DFT results

When ordered GeS0.25Se0.75 in P2_1, no. 4 is calculated with GLLB-SC, the conduction-band effective mass is 0.27 m_0. When spinel Co2NiS4 is calculated with PBEsol, the density of states within about 0.4 eV of the Fermi energy is 0.515 states/eV per atom. We ran HSE06 on a 2D sheet of Pb2Sc2S5 and found that its calculated band gap Eg is 1.2 eV. We ran PBEsol on Au4VO4 in I-42m (+2% uniaxial strain along [001]) and found that its V/N is 15 Å³ per atom. In experiments on unstrained S (Fddd), the band gap is 2.6 eV (300 K). We ran HSE06@PBE on S in P3_221, no. 154 (under biaxial strain of +1.5% in the (0001) plane, other dimensions fixed) and found that its calculated band gap Eg is 3.0 eV. When ordered Hg0.25Mg0.75S in Cm, no. 8 is calculated with PBE (remark: doubtful), the directional harmonic mean hole mass ⟨1/mh*⟩⁻¹ is 0.737 m_0. When MgLu2S4 in Fd-3m (+3.6% biaxial strain in the (001) plane) is calculated with PET-OMat-S (machine-learned potential), the strain-induced change in total energy is 13.93 meV per atom and the average in-plane stress (tensile positive) is 2.593 GPa. When ordered Si0.5Ge0.5O2 in Pnc2, no. 30 is calculated with r²SCAN, the ΔEf is -2.3 eV/atom. We ran PBEsol on Nb2FeLiO6 in Pmm2, no. 25 (P = 8 GPa) and found that its V/N is 11 Å³ per atom. We ran GFN1-xTB (tight binding) on Ni3CoSi8 in Cmmm, no. 65 (uniaxial strain ε = -1.5% along [001]) and found that its V/N is 15 Å³ per atom. Experimentally, PbS0.5Se0.5 (alloy, Fm-3m) has a band gap of 0.33 eV (300 K). When Pb2SSe in P4/mmm is calculated with WC, the calculated band gap Eg is 0.2 eV. When Sr2ZrNbO6 in C2/m is calculated with SevenNet-0 (machine-learned potential), the ΔEf is -3.0 eV/atom. We ran PBEsol on Ta2V3CN4 in I4/mmm and found that its density of states within about 0.2 eV of the Fermi energy is 0.641 states/eV per atom. In the lab, unstrained MnNiO3 (R-3) shows a saturation moment per atom of 0.088 μB (298 K, room temperature, not ground state). When ilmenite-type MnNiO3 in R-3 (-0.8% biaxial strain in the (0001) plane) is calculated with PBEsol, the magnetization M is 0.2 μB/atom. When Lu2YF9 in P-3m1, no. 164 (uniaxial strain ε = +3% along [11-20]) is calculated with SevenNet-l3i5 (machine-learned potential), the V/N is 15 Å³ per atom. When BaBF4I in F-43m, no. 216 is calculated with LAK, the calculated band gap Eg is 5.4 eV.